* ZrAl₂PbO₆ (R32, No. 155): rSCAN computed smallest direct gap 3.161 eV
* Al₂FeMn (P4/mmm, No. 123), uniaxial [100] strain of -0.5%: PBEsol density of states within about 0.2 eV of the Fermi level 0.799 states/eV per atom, mean Fermi velocity 2.654 10⁵ m/s, spin polarisation near the Fermi level -60.61 %, largest spin moment on one atom 2.105 μB, energy relative to the unstrained cell 0.226 meV/atom, uniaxial stress, positive in tension -0.882 GPa
* C15b AuBe₅: PBE Poisson's ratio (Hill average) 0.170, longitudinal speed of sound in a polycrystal 6.537 km/s, transverse speed of sound in a polycrystal 4.121 km/s, elastic Debye temperature 637.8 K
* Ru2O3 (R-3c): LDA computed band gap 0.00 eV
* Li2TaNbS6 (R3): PBEsol volume 18.9 Å³/atom
* AlInO₃ (Cm, No. 8): PBE+D3(BJ) computed band gap 1.65 eV
* FeBi₂ScO₆ (R3, No. 146), shear strain of +4.5% between the [112̄0] and [0001] directions: r2SCAN+rVV10 (remark: not the ground state) largest spin moment on one atom 3.847 μB
* BiSbTe₂ (P3m1, No. 156), [11̄00] axis strained by +2.4%, remaining dimensions unchanged: PBE+D3(BJ) energy relative to the unstrained cell 3.362 meV/atom, uniaxial stress, positive in tension 1.369 GPa
* Ni₇Pd₂Fe₂Mn (Pmm2, No. 25), uniaxial [010] strain of -1.6%: PBE lattice constant a 3.648 Å, lattice constant b 3.595 Å, lattice constant c 10.99 Å, density 9.104 g/cm³, mean distance to the nearest neighbour 2.528 Å, shortest distance from Fe to its first shell of neighbours 2.465 Å
* LaLuAl2O6 (R32), -1.2% biaxial strain in the (0001) plane: MACE-MPA-0 (machine-learned potential) energy relative to the unstrained cell 4.489 meV/atom, mean in-plane stress, positive in tension -5.733 GPa
* Zr₂N₂O (P1, No. 1), uniaxial [001] strain of -1.5%: HSE06@PBE computed smallest direct gap 3.244 eV
* SrCo3O4 (Pm-3m): HSE06 net magnetic moment 1.12 μB/atom
* Mg₂H₂O₃, 2D slab: HSE06@PBE computed band gap 4.23 eV
* Ta₂O₅ (Cmmm, No. 65), uniaxial [100] strain of -1.5%: r²SCAN hole mass (harmonic mean over directions) 2.208 m_e
* Al₂Rh (Fm3̄m, No. 225), at the lattice parameters of PtAl₂: WC density of states within about 0.2 eV of the Fermi level 0.492 states/eV per atom, mean Fermi velocity 7.900 10⁵ m/s
* AlGaBN₃ (P3m1, No. 156), at a pressure of 5 GPa: mBJ mean electron effective mass 0.44 m_e
* delta-TiH₂ (Fm3̄m, No. 225), at a pressure of 9 GPa: PBE (remark: without LO-TO splitting) highest zone-center phonon frequency 1361 cm-1
* cubic perovskite BaMoO3 (Pm-3m), +1% biaxial strain in the (110) plane: MACE-MPA-0 (machine-learned potential) volume 14.5 Å³/atom
* ZnGeN₂ (P6̄m2, No. 187): PET-OMAD-S (machine-learned potential) (remark: without LO-TO splitting) highest zone-center phonon frequency 520 cm-1; vs expt.: ZnGeN2 (Pna21): highest zone-centre phonon 785.9 cm⁻¹ (single crystal, polarized micro-Raman)
* InLiO₂ (P4/nmm, No. 129): PBE+D3(BJ) (remark: doubtful) computed smallest direct gap 1.261 eV
* NbBiSr₂O₆ (I4/m, No. 87): PBEsol mean electron effective mass 0.56 m_e
* MoZrSe₄, 2D slab: PBE work function 5.20 eV
* GeSi₅ (Imm2, No. 44), uniaxial [001] strain of +2%: Tersoff (force field) lowest optical phonon at the zone centre (negative if imaginary) 170.0 cm⁻¹
* tetragonal WO₃ (P4/ncc, No. 130): PET-MAD-S 1.6 (machine-learned potential) lowest optical phonon at the zone centre (negative if imaginary) -98.84 cm⁻¹